First-principles data

BaNb2O6 (C2/m) by RS-DDH → calculated band gap 5.8 eV; vs measured: BaNb2O6 (C2221): band gap 3.84 eV (powder, diffuse reflectance)
tetragonal ZrGeO4 (zirconium germanate) (I41/amd), -1% biaxial strain in the (001) plane by DD-r2SCANH → calculated band gap 7.4 eV